DFT results

crystal & space group & system & functional & remark & result & expt. \\
\hline
ordered Ge₀.₂₅Si₀.₇₅ & R3m & +2% (0001) biaxial strain, out-of-plane dimension fixed & Tersoff (force field) & - & E(ε) − E(0) 11.36 meV per atom; mean in-plane stress (negative in compression) 4.226 GPa & - \\
NbMoN₂ & P3̄m1 & +3% [0001] uniaxial strain, lateral dimensions fixed & DFT (PBE) & - & average nearest-neighbor distance 2.226 Å; shortest Nb nearest-neighbour distance 2.256 Å; maximum distance from Nb to its first-shell neighbors 2.256 Å & - \\
Pb3ZrTi2O9 & P4/mmm & - & DFT (PBE) & - & theoretical Eg^dir 1.631 eV & - \\
NiPS3 & C2/m & +3% uniaxial strain along [100] & HSE06 hybrid DFT & not the ground state & net magnetization 0.4 Bohr magnetons per atom & - \\
ordered Hg₀.₅Zn₀.₅Te & R3̄m & - & PET-OMAD-S (machine-learned potential) & - & mean atomic volume 25 Å^3/atom & - \\
SnMoTe4 & P2/m & - & r2SCAN+rVV10 & - & a-axis length 6.246 Å; unit cell dimension b 3.725 Å; unit-cell edge length c 7.508 Å; density ρ 6.915 g/cm3; average nearest-neighbor distance 2.763 Å; conventional-cell β 94.71 deg & - \\
ordered HgS₀.₅Te₀.₅ & P3m1 & +1% (0001) biaxial strain, out-of-plane dimension fixed & PET-OMat-S (machine-learned potential) & - & E(ε) − E(0) 1.740 meV per atom; mean in-plane stress (negative in compression) 0.849 GPa & - \\
GeCO4 & Cc & - & SevenNet-l3i5 (machine-learned potential) & without LO-TO splitting & maximum zone-center phonon frequency (no LO-TO splitting) 1123 1/cm & - \\
ordered In₀.₅Ga₀.₂₅Al₀.₂₅N & I4̄ & under biaxial strain of -1.5% in the (001) plane & DFT (PBEsol) & - & a-axis length 4.661 Å; unit-cell edge length c 9.451 Å; density ρ 6.184 g/cm3; average nearest-neighbor distance 1.964 Å; shortest Al nearest-neighbour distance 1.893 Å; maximum distance from Al to its first-shell neighbors 1.893 Å & - \\
GaAlO₃ & R3̄ & under biaxial strain of +2.4% in the (101̄0) plane & HSE06@PBE & - & theoretical Eg^dir 5.081 eV & GaAlO3 (alloy, R-3c): band gap = 6.45 eV (film, XPS energy-loss onset) \\
ordered ZnS₀.₂₅Se₀.₅Te₀.₂₅ & Pm & - & DFT (PBE) & - & a-axis length 6.692 Å; unit cell dimension b 4.082 Å; unit-cell edge length c 7.067 Å; density ρ 4.981 g/cm3; average nearest-neighbor distance 2.445 Å; conventional-cell β 90.00 deg & - \\
Au3PdSn4 & P-3m1 & - & DFT (PBEsol) & - & mean atomic volume 22 Å^3/atom & - \\
MgCd₃Zn₃O₇ & Cm & - & revPBE+D3 & doubtful: it includes the strain energy of another functional's geometry & E_form -1.5 eV per atom & - \\
MnCoPtCu & Pmmm & - & MACE-MPA-0 (machine-learned potential) & - & polycrystalline shear modulus in the Voigt-Reuss-Hill approximation 82.25 GPa; Hill Young's modulus EH 214.0 GPa; isotropic Poisson ratio (VRH) 0.301; longitudinal wave velocity of the polycrystalline aggregate 4.963 km/s; S-wave velocity of the polycrystalline material 2.650 km/s; Debye temperature ΘD from the average sound velocity 372.9 K & - \\
strontium magnesium tungstate & I4/m & under biaxial strain of -3% in the (001) plane & DFT (PBE) & doubtful & electron band mass 1.32 m_0 & - \\
ordered W₀.₅Mo₀.₅S₁.₇₅Se₀.₂₅ & P3m1 & under biaxial strain of -1% in the (0001) plane & GFN1-xTB (tight binding) & - & theoretical Eg^dir 1.397 eV & - \\
Rb2WCl6 & Fm-3m & on the lattice of Rb2WBr6 & DFT (PBE) & - & isotropic Poisson ratio (VRH) 0.246; longitudinal wave velocity of the polycrystalline aggregate 1.444 km/s; S-wave velocity of the polycrystalline material 0.838 km/s; Debye temperature ΘD from the average sound velocity 85.19 K & - \\
xenotime yttrium phosphate & - & - & PBE0+D3(BJ)-ATM & - & theoretical energy band gap 8.5 eV & band gap = 8.1 eV \\
ordered Sn₀.₅Si₀.₅O₂ & C222₁ & - & DFT (PBE) & doubtful & theoretical energy band gap 3.0 eV & - \\
TiNbSi₂ & Cmmm & under biaxial strain of +2.4% in the (001) plane & LAK & - & electronic DOS in a window of about ±0.2 eV centered on the Fermi energy 0.452 states/eV per atom; E(ε) − E(0) 10.87 meV per atom; mean in-plane stress (negative in compression) 4.618 GPa & - \\
ordered Cd₀.₅Zn₀.₅S₀.₅Se₀.₅ & P3m1 & in the MgZnSSe lattice & DFT-LDA & without LO-TO splitting & maximum zone-center phonon frequency (no LO-TO splitting) 358 1/cm & - \\
Ba₂TiSnO₆ & P4/mmm & under biaxial strain of +0.8% in the (100) plane & PET-OMat-S (machine-learned potential) & - & mean atomic volume 14 Å^3/atom & - \\
ordered InP₀.₅As₀.₅ & P4̄m2 & at 1 GPa & HSE06 hybrid DFT & - & theoretical energy band gap 0.5 eV & - \\
MoVS₄ & - & two-dimensional crystal & DFT (PBEsol) & - & a-axis length 3.137 Å; unit cell dimension b 5.445 Å; average nearest-neighbor distance 2.344 Å; height difference Δz between the highest and lowest atoms 3.055 Å & - \\
Ru₃Sb & Pmmn & - & DFT (PBE) & without LO-TO splitting & maximum zone-center phonon frequency (no LO-TO splitting) 226 1/cm & - \\
antiperovskite tetracobalt nitride & - & [001]–[110] shear strain: +2.25% & DFT (PBEsol) & - & net magnetization 1.3 Bohr magnetons per atom & - \\
calcium pyrotantalate & Fd3̄m & - & DFT (PBEsol) & - & E_form -3.1 eV per atom & - \\
Hf₂TiNbO₈ & P2 & - & CHGNet 0.3.0 (machine-learned potential) & - & mean atomic volume 13 Å^3/atom & - \\
ordered Hf₀.₂₅Zr₀.₂₅Ti₀.₅O₂ & Imm2 & under biaxial strain of -0.8% in the (001) plane & DFT (PBEsol) & - & electron band mass 1.17 m_0 & - \\
trigonal tellurium & P3₁21 & - & PBE+D3(BJ) & - & a-axis length 4.308 Å; unit-cell edge length c 5.979 Å; density ρ 6.616 g/cm3; average nearest-neighbor distance 2.917 Å; shortest Te nearest-neighbour distance 2.917 Å; maximum distance from Te to its first-shell neighbors 2.917 Å & a = 4.46, c = 5.93 Å (A8), density = 6.24 g/cm³ (hexagonal-rhombohedral, metallic) \\
Nb₄VCr₂N₇ & C2/m & - & r2SCAN meta-GGA & - & net magnetization 0.5 Bohr magnetons per atom & - \\
Ga2TiO5 & C2/c & +1.6% uniaxial strain along [010] & GFN1-xTB (tight binding) & - & mean atomic volume 10 Å^3/atom & - \\